Computed values

According to HSE06 hybrid DFT, OPb [Fm3̄m] (on the lattice of BaO) has a calculated energy gap of 0.6 eV. Measurements on unstrained OPb (phase not stated) find a band gap of 2.8 eV.
At the HSE06 hybrid DFT level, Pt₂Sn₅ [R3̄m] shows a calculated energy gap of 0.0 eV.
According to vdW-DF-C09, La3CuN3 [P4/mmm] has a calculated energy gap of 0.0 eV.
According to N12-SX, AgNCO [Cmcm] (at 6 GPa) has a calculated energy gap of 2.5 eV. Experiment gives AgNCO (Cmcm) at ambient pressure an optical gap of 4.0 eV (optical).
According to DSH, NaAlSiSe4 [I-4] (on the lattice of NaAlSiS4) has a calculated energy gap of 4.6 eV.
At the r2SCAN meta-GGA level, Zn6SSe4Te [P3m1] shows a calculated energy gap of 1.0 eV.
At the HISS level, Fe7Pd9 [I4/mmm] (remark: not the ground state) shows a calculated energy gap of 0.0 eV.
At the HISS level, Co₅Ru [Cmmm] (remark: doubtful: the cell isn't fully relaxed) shows a calculated energy gap of 0.0 eV.
According to RS-DDH, BGa₄P₅ [R3m] (at 6 GPa) has a calculated energy gap of 1.4 eV.
According to DFT (PBEsol), Zr2MoGe2 [P4/mbm] (on the lattice of Ti2MoGe2) has a calculated energy gap of 0.0 eV.
At the DFT (PBEsol) level, RuCo2Ir2ZnGa2 [P4mm] shows a calculated energy gap of 0.0 eV.
According to HSE06+D3(BJ), C₂₄H₂₀O₄ [P2₁/c] (at 4 GPa) has a calculated energy gap of 0.7 eV.
According to B3LYP, SiF4 [C2/c] has a calculated energy gap of 10.5 eV.
According to HSE06 hybrid DFT, Cs2LiBiI6 [Fm-3m] has a calculated energy gap of 2.8 eV.
According to HSE06 hybrid DFT, HfAg4Zn [F-43m] has a calculated energy gap of 0.0 eV.
According to PBE0, GeSiO4 [Pmmm] has a calculated energy gap of 5.7 eV.